Within AM05, tetragonal AsNb [I41md] (remark: without LO-TO splitting) is found to have a top zone-centre optical mode of 270 cm^-1. In the lab, it shows a highest zone-centre phonon of 268 cm⁻¹ (at room temperature, by Raman spectroscopy, on a single crystal).
Within DFT-PBEsol, orthorhombic Co4Fe3Pd4Pt [Pmm2] (-0.75% (010) biaxial strain) is found to have a density of states within about 0.4 eV of the Fermi energy of 0.847 states/eV per atom, a spin polarisation near the Fermi level of -53.90 %, a max. atomic spin moment m_s of 2.966 Bohr magnetons, an elastic strain energy of 1.273 meV per atom and a mean in-plane stress σ_∥ (positive = tensile) of -2.118 GPa.
B2 HfCo [Pm-3m] (at 4 GPa) was studied in DFT (LDA) (remark: not the ground state; doubtful), where its magnetic moment per atom equals 0.0 μB per atom.
Within DFT-PBEsol, Ba2CrReO6 [Fm-3m] (remark: doubtful) is found to have a magnetic moment per atom of 0.1 μB per atom.
δ-WN [P-6m2] (+1.6% uniaxial strain along [1-100]) was studied in DFT-PBE, where its volume equals 10 A^3/atom. In experiments on unstrained WN (P-6m2), the volume is 10.23 Å³/atom (diffraction).
Within DFT (LDA), 1T-NiTe2 (-0.75% (10-10) biaxial strain) is found to have a density of states within about 0.2 eV of the Fermi energy of 0.529 states/eV per atom, an avg. Fermi velocity v_F of 6.218 10⁵ m/s, an elastic strain energy of 0.902 meV per atom and a mean in-plane stress σ_∥ (positive = tensile) of -0.948 GPa.
Within DFT-PBE, cubic CsI3Sn (-1.6% (111) biaxial strain) is found to have a volume of 49 A^3/atom. Experiment gives unstrained CsI3Sn (Pnma) a volume of 43.59 Å³/atom (300 K, diffraction).
Within DFT-PBE, β-Zr [Im-3m] is found to have a volume of 23 A^3/atom. In the lab, it shows a volume of 23.72 Å³/atom (diffraction).
Within DFT-PBEsol, RhCo [P3m1] is found to have a density of states within about 0.2 eV of the Fermi energy of 1.257 states/eV per atom, an avg. Fermi velocity v_F of 3.027 10⁵ m/s, a spin polarisation near the Fermi level of -10.09 %, a max. atomic spin moment m_s of 1.640 Bohr magnetons, a free-carrier plasma energy averaged over all directions of 5.956 eV and an ab-plane unscreened plasma frequency of 6.611 eV.
tetragonal As2Cd [I4122] (-1% (001) biaxial strain) was studied in DFT-r2SCAN, where its volume equals 25 A^3/atom.
A-type La2O3 was studied in DFT-r2SCAN, where its calculated minimum direct band gap equals 4.391 eV. In the lab, La2O3 (C-form, Ia-3) shows an optical gap of 5.6 eV (film, onset of strong absorption, UV absorption edge).
Within DFT-PBEsol, InGa3Al2N6 [R3] (-3% biaxial strain in the (0001) plane) is found to have a directionally averaged hole effective mass (harmonic mean) of 0.532 m_e, an elastic strain energy of 28.20 meV per atom and a mean in-plane stress σ_∥ (positive = tensile) of -13.33 GPa.